{"formula": "SiGeN2O", "sg": "P21, no. 4", "xc": "PBEsol", "highest zone-centre vibration of the computed cell [cm⁻¹]": 982.5, "energy of mixing from Si2N2O and Ge2N2O in the Cmc21 structure [meV/atom]": 2.519}
{"formula": "WPtAg", "sg": "P4/nmm, no. 129", "xc": "EAM (force field)", "elastic constant C44 [GPa]": 45.16, "Poisson's ratio (Hill average)": 0.381, "longitudinal speed of sound in a polycrystal [km/s]": 3.157, "transverse speed of sound in a polycrystal [km/s]": 1.384, "elastic Debye temperature [K]": 183.3}
{"formula": "Y4In2O", "sg": "I4/mmm", "xc": "PBEsol", "volume [Å³/atom]": 24.3}
{"formula": "Ga2SnS", "sg": "I-42d, no. 122", "xc": "PBEsol", "energy of formation [eV/atom]": -0.23}
{"formula": "Zn8AgAu", "sg": "P2/m", "xc": "SevenNet-l3i5 (machine-learned potential)", "lowest optical phonon at the zone centre (negative if imaginary) [cm⁻¹]": 32.78}
{"formula": "Ba2Nb2O7", "sg": "C2/m, no. 12", "xc": "PBEsol", "energy of formation [eV/atom]": -2.94}
{"formula": "YTiP2", "sg": "R-3m, no. 166", "xc": "WC", "density of states within about 0.2 eV of the Fermi level [states/eV per atom]": 0.557, "mean Fermi velocity [10⁵ m/s]": 4.059}
{"formula": "NiInBi", "sg": "P63mc, no. 186", "xc": "HSE06", "energy of formation [eV/atom]": -0.01}
{"formula": "cubic barium fluoride", "sg": "Fm-3m, no. 225", "case": "biaxial ε∥ = +1.6%, (110) plane", "xc": "r2SCAN", "remark": "without LO-TO splitting", "top optical phonon [cm-1]": 242, "experimental value": "unstrained BaF2 (fluorite, Fm-3m): highest zone-centre phonon = 240.9 cm⁻¹ (single crystal, 300 K, Raman spectroscopy)"}
{"formula": "MgPtAgIn", "sg": "F-43m, no. 216", "case": "lattice fixed to that of MgPtCuIn", "xc": "PBEsol", "lowest optical phonon at the zone centre (negative if imaginary) [cm⁻¹]": 107.4, "electrons' mean free path at 300 K [nm]": 18.85}
{"formula": "MgCdGe2P3As", "sg": "P1, no. 1", "xc": "HSE06", "computed smallest direct gap [eV]": 1.926}
{"formula": "Mg2ZnCd2O5", "sg": "Imm2, no. 44", "xc": "PBEsol", "bulk modulus [GPa]": 116}
{"formula": "Ta4SiC2As", "sg": "P-6m2", "xc": "PBEsol", "volume [Å³/atom]": 13.7}
{"formula": "NaRbS", "sg": "P42/mmc, no. 131", "xc": "r2SCAN", "computed band gap [eV]": 1.96}
{"formula": "Hg3SbI3", "sg": "Pm", "xc": "r2SCAN", "mean electron mass [m_e]": 0.08}
{"formula": "δ-WN", "sg": "P-6m2", "xc": "PET-OMAD-S (machine-learned potential)", "bulk modulus [GPa]": 360, "experimental value": "bulk modulus = 342 GPa (powder, hydrostatic volume compression)"}
{"formula": "Mo2ZrS3Te3", "sg": "P3m1, no. 156", "xc": "AM05+SOC", "density of states within about 0.2 eV of the Fermi level [states/eV per atom]": 0.454}
{"formula": "SiSn", "sg": "I212121, no. 24", "xc": "rSCAN", "remark": "doubtful: it includes the strain energy of another functional's geometry", "energy of formation [eV/atom]": 0.13}
{"formula": "Sr5SSe4", "sg": "I4/mmm", "case": "at 3 GPa", "xc": "r2SCAN", "volume [Å³/atom]": 28.5}
{"formula": "Nowotny–Juza lithium zinc arsenide", "case": "at a pressure of 1.5 GPa", "xc": "TASK", "computed smallest direct gap [eV]": 2.061, "experimental value": "LiZnAs (F-43m) at ambient pressure: band gap = 1.5 eV (direct)"}
{"formula": "Ta7Mo", "sg": "Cmmm, no. 65", "case": "biaxial ε∥ = -1.6%, (010) plane", "xc": "r2SCAN", "volume [Å³/atom]": 17.5}
{"formula": "SrThBr6", "sg": "C2/m, no. 12", "case": "lattice fixed to that of CaThBr6", "xc": "HSE06+D3(BJ)", "remark": "without LO-TO splitting", "top optical phonon [cm-1]": 208}
{"formula": "MgAg2Al2", "sg": "C2/m, no. 12", "case": "biaxial ε∥ = +1.2%, (001) plane", "xc": "r2SCAN", "remark": "without LO-TO splitting", "top optical phonon [cm-1]": 326}
{"formula": "Sc3Tl2InSe6", "sg": "C2/m, no. 12", "xc": "r2SCAN", "volume [Å³/atom]": 26.0}
{"formula": "4H-zinc sulfide", "case": "-0.8% uniaxial strain parallel to [0001]", "xc": "HSE06", "computed smallest direct gap [eV]": 3.468, "experimental value": "unstrained ZnS (4H, P63mc): band gap = 3.85 eV"}
{"formula": "SrPb5Te6", "sg": "C2/m", "case": "on the lattice of SrSn5Te6", "xc": "HISS+SOC", "computed smallest direct gap [eV]": 0.614}
{"formula": "Mo6ZnSi", "sg": "Pm-3", "xc": "HSE03", "computed band gap [eV]": 0.00}
{"formula": "LaPt2Al2", "sg": "P4/mmm, no. 123", "xc": "vdW-DF3-opt2", "lowest optical phonon at the zone centre (negative if imaginary) [cm⁻¹]": 87.40}
{"formula": "alpha-PbO2-type germanium dioxide", "case": "biaxial ε∥ = -0.75%, (001) plane", "xc": "r2SCAN", "longest distance from O to its first shell of neighbours [Å]": 1.923, "strain normal to the (001) plane [%]": 0.524}
{"formula": "Mg2AgSb", "sg": "Fm-3m", "xc": "PET-MAD-S 1.6+D3(BJ) (machine-learned potential)", "remark": "without LO-TO splitting", "top optical phonon [cm-1]": 207}
{"formula": "Lu6In2O", "sg": "Fm-3m", "xc": "HSE06", "density of states within about 0.2 eV of the Fermi level [states/eV per atom]": 0.719}
{"formula": "NaBeSb", "sg": "P63/mmc", "xc": "PET-MAD-S 1.6 (machine-learned potential)", "volume [Å³/atom]": 23.1, "experimental value": "volume = 23.10 Å³/atom (diffraction)"}